| Compound | Space group | System | Method | Remark | Result | experimental value |
|---|---|---|---|---|---|---|
| trigonal Ga₂AlAs₂Sb | P3m1, No. 156 | (11-20) facet, 4.2 Å film | DFT (PBE) | - | theoretical band gap 1.46 eV | - |
| Sn2Ge2SeTe3 | Pm | sheet, 1 layer | HSE06@PBE | doubtful: the step to a band edge, which was taken from another method's bands, may not hold here | theoretical band gap 0.61 eV | - |
| monoclinic Na₃LiGe₈N₁₂ | Cm, No. 8 | - | DFT (PBEsol) | - | electron effective mass 0.28 electron masses | - |
| fcc Zn | - | (001) facet, 9.6 Å film | DFT (PBE) | doubtful: the k-mesh, or the interpolation on it, may be too coarse | density of states within about 0.2 eV of the Fermi level 0.372 states/eV per atom | - |
| monoclinic BiSbTe₃ | P2/m, No. 10 | - | PBEsol+D3(BJ) | doubtful: the gap is so narrow that the bands may be crossed or inverted | theoretical smallest direct gap 0.021 eV | - |
| B1 CaTe | - | (001) facet, 15.7 Å film | WC | - | electron affinity 2.74 eV | CaTe (Fm-3m): electron affinity = 3.53 eV (temperature dependence of conductivity and thermionic emission) |
| Zr2Ag | I4/mmm | (001) surface, 6.0 Å film | r2SCAN meta-GGA | - | work function 3.70 eV | - |
| KSbP2S7 | C2 | neutral S vacancy (site 1 of 4), 33-atom cell, from the pure elements | r²SCAN+rVV10 | doubtful: it includes the strain energy of another functional's geometry | formation energy 0.64 eV | - |
| orthorhombic YSc₂N₃ | Immm, No. 71 | - | MACE-MPA-0+D3(BJ) (machine-learned potential) | - | lowest optical phonon at the zone centre (negative if imaginary) 188.9 cm⁻¹ | - |
| orthorhombic TiVSi₄ | Amm2, No. 38 | (010) facet, 6.9 Å film | revPBE | - | surface energy 1.70 J/m² | - |
| 4H diamond (C) | P6₃/mmc, No. 194 | (0001) facet, 8.3 Å film, hydrogen-capped | PW91 | - | theoretical band gap 2.63 eV | bulk C (diamond, Fd-3m): band gap = 5.3 eV (300 K) |
| GeSi2N4 | Imma | neutral Si-on-N antisite (next to 1 Ge and 3 Si), 28-atom cell | DFT (PBEsol) | - | mean outward shift of the defect site's first shell of neighbours 0.219 Å; largest shift of a host atom 0.466 Å | - |